Calculated properties

Ga₂PAs in P4̄m2, no. 115, neutral P-on-As antisite defect, 32-atom cell; rSCAN; calculated largest eigenvalue gap in the neighborhood of the Fermi level: 1.322 eV; calculated energy separation between the highest filled and lowest empty states: 1.322 eV [experiment: undoped Ga2PAs (alloy, F-43m): band gap = 2.0 eV (300 K)]
In2GaAl3N6 in P3m1, Se substituting for N (site 6 of 6), 1 in 18; DFT-LDA; calculated largest eigenvalue gap in the neighborhood of the Fermi level: 1.034 eV; calculated energy separation between the highest filled and lowest empty states: 0.000 eV
BiSb₃Se₂Te₄, freestanding sheet; PBE0@PBE; calculated largest eigenvalue gap in the neighborhood of the Fermi level: 1.555 eV; calculated energy separation between the highest filled and lowest empty states: 1.555 eV
TiHfO₄ in I4̄m2, no. 119, Pd substituting for Ti, 1 in 5; DFT (PBE); calculated largest eigenvalue gap in the neighborhood of the Fermi level: 1.406 eV; calculated energy separation between the highest filled and lowest empty states: 1.406 eV [experiment: TiHfO4 (orthorhombic, Pbcn): optical gap = 3.42 eV (film, as deposited, indirect allowed transition, XPS Hf:Ti 0.48:0.52, optical absorption)]
SnSi₃Ge₄ in I2₁2₁2₁, no. 24; AM05; calculated largest eigenvalue gap in the neighborhood of the Fermi level: 0.327 eV; calculated energy separation between the highest filled and lowest empty states: 0.327 eV
Al2InGaO6 in R3, neutral O vacancy (3-fold site), 40-atom cell; DFT (PBEsol) (remark: doubtful: the cell isn't fully relaxed); calculated largest eigenvalue gap in the neighborhood of the Fermi level: 2.086 eV; calculated energy separation between the highest filled and lowest empty states: 2.086 eV
TiO2 in Imma, under +3% of biaxial strain in the (100) plane; DFT-LDA; calculated largest eigenvalue gap in the neighborhood of the Fermi level: 2.075 eV; calculated energy separation between the highest filled and lowest empty states: 2.075 eV [experiment: TiO2 (TiO2(B)): band gap = 3.0 eV (n-type)]
GeSi5N8 in I-4, In substituting for Si (site 2 of 2), 1 in 10; DFT (PBE); calculated largest eigenvalue gap in the neighborhood of the Fermi level: 2.559 eV; calculated energy separation between the highest filled and lowest empty states: 0.000 eV
CsSbP₂O₈ in P3̄, no. 147, neutral P vacancy, 36-atom cell; PBE0@PBE; calculated largest eigenvalue gap in the neighborhood of the Fermi level: 3.696 eV; calculated energy separation between the highest filled and lowest empty states: 3.696 eV; total magnetic moment per cell: 1 Bohr magnetons; largest atomic spin magnetic moment: 0.355 Bohr magnetons
ZrMnO₃ in R3̄, no. 148, neutral interstitial H atom, 40-atom cell; DFT (PBEsol); calculated largest eigenvalue gap in the neighborhood of the Fermi level: 0.664 eV; calculated energy separation between the highest filled and lowest empty states: 0.588 eV
NbTaAl₂N₄O₂ in P1, no. 1, neutral N vacancy (site 1 of 4), 30-atom cell; PBE0 (remark: doubtful); calculated largest eigenvalue gap in the neighborhood of the Fermi level: 1.851 eV
MoSTe, P substituting for S in a sheet, 14.3% P; HSE06 hybrid DFT; calculated largest eigenvalue gap in the neighborhood of the Fermi level: 0.826 eV; calculated energy separation between the highest filled and lowest empty states: 0.645 eV; total magnetic moment per cell: 1 Bohr magnetons; largest atomic spin magnetic moment: 0.194 Bohr magnetons